First-principles data

Task: estimate the PBEsol+DMFT result for Nb4Mn3Fe (space group Pmmm).
Answer: largest paramagnetic-state d-shell local moment at long times 0.782 Bohr magnetons, largest instantaneous d-shell moment m_inst 1.851 Bohr magnetons and quasiparticle mass renormalization 1.627

Q: What does SCAN give for Ba2CoO6Se (space group Fm-3m)?
A: The magnetic moment per atom is 0.30 μB/atom.

Q: What does PBEsol give for Au6SnTi (space group C2/m)?
A: The electronic density of states near the Fermi level (within about 0.2 eV) is 0.494 states/eV per atom.

Task: estimate the TASK result for Cl2Ge2O2Zn (space group C2/m).
Answer: electron effective mass m* 0.64 m₀

Task: estimate the PBEsol result for MgHg2S2Se (space group I4mm).
Answer: electronic density of states near the Fermi level (within about 0.2 eV) 0.244 states/eV per atom

Q: What does r2SCAN give for Cd2O6PSb (space group Cmcm) (constrained to the Mg2SbPO6 lattice) (remark: doubtful)?
A: The m_h* (harmonic average over directions) is 1.675 m₀.

Task: estimate the MGGAC result for AlGaMn4 (space group Cmmm).
Answer: electronic density of states near the Fermi level (within about 0.2 eV) 1.026 states/eV per atom

Task: estimate the MEAM (force field) result for MnCo7 (space group Fm-3m) (-1% biaxial strain in the (110) plane).
Answer: volume per atom 11.0 Å3/atom

Q: What does PBEsol give for AgPtB (space group P-3m1) (-2% uniaxial strain along [11-20]) (remark: doubtful: the cells may differ in a second way, such as a distortion that only some of them made, so their differences needn't come from the stated change)?
A: The electronic density of states near the Fermi level (within about 0.4 eV) is 0.375 states/eV per atom.

Q: What does r2SCAN+D3(BJ) give for BrI3La2O4Sb2 (space group I4mm)?
A: The m_h* (harmonic average over directions) is 1.209 m₀.

Task: estimate the MN15-L result for Al6Co3PtRu2 (space group P4/mmm).
Answer: magnetic moment per atom 0.06 μB/atom

Q: What does r2SCAN give for CaO6SrTi2 (space group P4/mmm) (constrained to the SrCaHf2O6 lattice)?
A: The mean nearest-neighbor separation is 2.202 Å and the ⟨d_NN⟩ (Ti site, 6-fold coordination) is 2.044 Å.

Task: estimate the SG4 result for Ir5Pd (space group Pm) (at 4 GPa).
Answer: electronic density of states near the Fermi level (within about 0.2 eV) 1.292 states/eV per atom

Task: estimate the r2SCAN+D3(BJ) result for C2H6Cd (space group P21/c).
Answer: electron effective mass m* 0.91 m₀

Task: estimate the r2SCAN result for CrMn3Mo4 (space group P4/mmm) (+1% (001) biaxial strain) (remark: doubtful).
Answer: magnetic moment per atom 0.59 μB/atom

Task: estimate the r2SCAN result for CoF6Fe (space group R-3) (remark: doubtful: the cells may be in different spin or electronic states, so their differences needn't come from the stated change).
Answer: calculated band-gap energy 0.85 eV

Task: estimate the r2SCAN result for Sc4Se3Sn (space group Cmmm) (ε_biax = -2.25% in the (010) plane, all other strains zero) (remark: doubtful).
Answer: strain energy 15.50 meV/atom

Task: estimate the RPA@r2SCAN result for C2Ge2Ta3Ti (space group P3m1).
Answer: formation energy from the elements -0.64 eV/atom

Q: What does HSE06+D3 give for CdSbO2F (space group P21/m) (+2% uniaxial strain along [010])?
A: The volume per atom is 15.6 Å3/atom.

Q: What does MGGAC give for Ba2LaRuO6 (space group R-3) (+3% uniaxial strain along [0001])?
A: The magnetic moment per atom is 0.30 μB/atom.

Task: estimate the SevenNet-l3i5+D3(BJ) (machine-learned potential) result for Na2Bi2O2SSe (space group P4mm).
Answer: lowest zone-centre optic mode frequency (negative when imaginary) 35.97 cm⁻¹

Q: What does MS2 give for ScIr2Al (space group Fm-3m)?
A: The electronic density of states near the Fermi level (within about 0.2 eV) is 0.069 states/eV per atom.

Task: estimate the HSE06+D3(BJ) result for Mo2Se8TaW (space group P3m1).
Answer: electronic density of states near the Fermi level (within about 0.4 eV) 0.159 states/eV per atom

Q: What does HSEsol give for weberite-type La3NbO7 (space group Pnma)?
A: The volume per atom is 14.7 Å3/atom.
Experimentally, it has a volume of 14.94 Å³/atom (diffraction).

Q: What does PBEsol give for AlCu2O8Sc3 (space group R-3m)?
A: The magnetic moment per atom is 0.14 μB/atom.

Q: What does PBEsol give for Co3CuNi2 (space group P4mm)?
A: The electronic density of states near the Fermi level (within about 0.2 eV) is 1.027 states/eV per atom, the spin polarization around the Fermi energy is -67.56 % and the maximum local spin moment is 1.614 Bohr magnetons.

Q: What does rev-vdW-DF2 give for O6S2Ti (space group P-3m1)?
A: The m_h* (harmonic average over directions) is 1.391 m₀ and the median optical transition energy E_med is 4.691 eV.

Task: estimate the r2SCAN50 result for Cs2Rb2SeTe (space group Aem2).
Answer: calculated band-gap energy 4.78 eV

Task: estimate the PBEsol result for CoAlSn (space group Pnma).
Answer: formation energy from the elements -0.28 eV/atom

Task: estimate the r2SCAN+D3(BJ) result for Pt2Se5Te3Zr2 (space group P3m1) (remark: doubtful: it includes the strain energy of another functional's geometry).
Answer: formation energy from the elements -0.93 eV/atom

Q: What does PBEsol give for MoS6SnTi (space group P3m1)?
A: The electronic density of states near the Fermi level (within about 0.2 eV) is 0.223 states/eV per atom.

Q: What does HSE06 give for Al2NbO8V (space group Pmma) (-1.2% (001) biaxial strain)?
A: The calculated direct gap E_g,dir is 4.625 eV, the strain energy is 1.215 meV/atom and the mean in-plane stress σ_∥ (positive = tensile) is -1.382 GPa.